crystal; symmetry; system; functional; volume per atom [Å^3/atom]; expt.
Sr3MoS6; C2/m; -; PBEsol; 25; -
PdSn3; Pmmn, No. 59; -0.5% (001) biaxial strain; MACE-MPA-0 (machine-learned potential); 24; unstrained PdSn3 (Cmce): volume = 22.60 Å³/atom (diffraction)
CsPdRbSe2; C2/m, No. 12; C2/m ordered phase, 36% dissimilar pairs; PET-OMat-S (machine-learned potential); 32; -
ordered Sn0.2Si0.8; I-4m2, No. 119; -1% (001) biaxial strain; PET-MAD-S 1.6 (machine-learned potential); 23; -
B2GaNSb2; P3m1, No. 156; -; PBEsol; 16; -
KTaO3; Cmmm; -; AM05; 13; KTaO3 (Pm-3m): volume = 12.69 Å³/atom (298 K, diffraction)
AsIrZr; P4/nmm, No. 129; -; r²SCAN; 20; -
GdMn2Si2; I4/mmm, No. 139; +0.8% (001) biaxial strain; SevenNet-l3i5 (machine-learned potential); 16; -
Co4Ga2MnV; R-3m, No. 166; +1.5% (0001) biaxial strain; r²SCAN; 12; -
AsC2GaMn4; P-6m2, No. 187; non-spin-polarized; r²SCAN; 11; -
ScBr2I; C2/m; -; rev-vdW-DF2; 33; -
MoTiV4; F-43m, No. 216; -; OFR2; 14; -
GaHf2Mn3; R-3m, No. 166; at p = 5 GPa; PET-OMAD-S (machine-learned potential); 14; -
O7PbPr2Sc2; I4/mmm, No. 139; -; PBEsol; 14; -
HfNTa2; Cmc2_1, No. 36; -; r²SCAN; 15; -
Ni2CuSn2; P3m1; -; PET-OMat-S (machine-learned potential); 16; -